With HSE06, we obtain for Mg2NbO3 in C2/m (remark: doubtful: a missing or small moment may come from starting with too little spin, or none) a computed E$_g$ of 0.00 eV.
Calculations on Y$_3$Tl in Pm$\bar{3}$m (biaxial ε$_∥$ = -1.5%, (111) plane) with SevenNet-0 (machine-learned potential) yield a cell volume per atom of 28.9 Å^3/atom.
Calculations on Ba2MnS3 in Pnma (on the lattice of Ba2ZnS3) with PBEsol+DMFT yield a maximum long-time d-shell magnetic moment in the paramagnetic phase of 4.707 μB and a largest instantaneous d-electron local moment of 4.739 μB.
With rVV10+SOC, we obtain for VHf$_2$SeS$_5$ in Cm a DOS within ~0.2 eV of E$_F$ of 0.455 states/eV per atom, a highest spin magnetic moment among all atomic sites of 1.139 μB and a largest magnitude of the atomic orbital moment μ$_L$ of 0.025 μB.
Calculations on Sc$_5$PdGa$_4$ in P4/mmm with HSE06 (remark: without LO-TO splitting) yield a top zone-centre optical mode of 262 cm-1.
Calculations on HfTiO4 in P-421m (+0.8% biaxial strain in the (001) plane) with WC yield a computed E$_g$ of 2.36 eV. In the lab, HfTiO4 (orthorhombic, Pbcn) shows an optical gap of 3.42 eV (nanostructure, nanocrystalline sputtered film, allowed indirect transition, optical transmission).
Calculations on Cr$_2$TeO$_6$ in P4$_2$/mnm (spins antiparallel between neighbouring (100) planes) with PBEsol yield a cell volume per atom of 10.4 Å^3/atom. Experiment gives Cr2TeO6 (P42/mnm) a volume of 10.35 Å³/atom (diffraction).
With PBEsol, we obtain for PtNi$_2$CuCo$_4$ in P4mm (remark: doubtful) an isotropic shear modulus μ (Hill approximation) of 108.9 GPa and an isotropic Poisson ratio (VRH) of 0.293.
With rVV10, we obtain for C$_{16}$H$_{10}$ZnN$_4$O$_2$ in P$\bar{1}$ a cell volume per atom of 9.9 Å^3/atom.
With HSE06, we obtain for CdSiP$_2$ in P$\bar{4}$m2 a computed minimum vertical band gap of 1.314 eV and a median energy of optical excitations of 5.126 eV. As measured, CdSiP2 (chalcopyrite, I-42d) has a smallest direct gap of 2.75 eV (300 K, A, B, C transitions unresolved, electroreflectance).
With PBEsol, we obtain for LiSmPd$_2$P$_2$ in P$\bar{3}$m1 (in the LiSmCu$_2$P$_2$ lattice) a DOS within ~0.2 eV of E$_F$ of 1.659 states/eV per atom, a DOS spin polarization near E$_F$ of 69.02 % and a highest spin magnetic moment among all atomic sites of 5.288 μB.
Calculations on Cs$_4$Li$_3$AgTi$_2$Te$_8$ in C2 (biaxial ε$_∥$ = +2%, (001) plane) with r2SCAN yield a cell volume per atom of 38.0 Å^3/atom.
With r2SCAN, we obtain for Pu$_2$Au$_2$In in P4/mbm (remark: not the ground state) a cell volume per atom of 24.9 Å^3/atom.
With r2SCAN, we obtain for anticotunnite Li$_2$O (biaxial ε$_∥$ = -3%, (100) plane) a cell volume per atom of 7.2 Å^3/atom. In the lab, unstrained Li2O (Fm-3m) shows a volume of 8.19 Å³/atom (diffraction).
With HSE06, we obtain for BaSrMgLaTe$_4$ in P2/m a computed E$_g$ of 0.00 eV.
With PET-OMAD-S (machine-learned potential), we obtain for Ca$_2$Ir$_2$Pb in Immm an isotropic shear modulus μ (Hill approximation) of 35.05 GPa, a polycrystalline Young's modulus (Hill) of 91.89 GPa, an isotropic Poisson ratio (VRH) of 0.311, a polycrystalline longitudinal elastic wave velocity v$_l$ of 3.579 km s⁻¹, a transverse acoustic velocity v$_T$ in polycrystalline form of 1.875 km s⁻¹ and a θ$_D$^el of 221.6 K.
With r²SCAN+rVV10, we obtain for YAgPb in P6$_3$/mmc a cell volume per atom of 24.3 Å^3/atom.
With PBEsol, we obtain for Ga$_2$AlN$_2$P in Imm2 an optical constant k at λ = 193 nm of 2.209.
With rigid-ion Morse (force field), we obtain for ZrO2 in Pca21 (+1.5% biaxial strain in the (010) plane) an E$_{strain}$ of 8.174 meV atom⁻¹ and a mean in-plane normal stress in the tension-positive convention of 7.366 GPa.
With LDA, we obtain for PbMgSe2 in Pmmn (remark: doubtful) a threshold energy for strong absorption (10 per micrometer) of 1.448 eV and an optical constant k at λ = 589 nm of 1.800.
Calculations on ordered LaAs$_{0.8}$Sb$_{0.2}$ in I4/mmm with SG4 yield a cell volume per atom of 29.4 Å^3/atom.
Calculations on zinc blende CdTe in F$\bar{4}$3m (+1.5% shear deformation between [001] and [110]) with MACE-MPA-0+D3(BJ) (machine-learned potential) yield an E$_{strain}$ of 0.431 meV atom⁻¹ and a stress in shear of 0.260 GPa.
With r2SCAN, we obtain for Zn6Te5O in I222 a cell volume per atom of 23.1 Å^3/atom.
Calculations on Li$_2$TeCl$_6$ in P$\bar{3}$1m (+3% [1$\bar{1}$00] uniaxial strain) with HSE06+D3 yield a cell volume per atom of 24.4 Å^3/atom.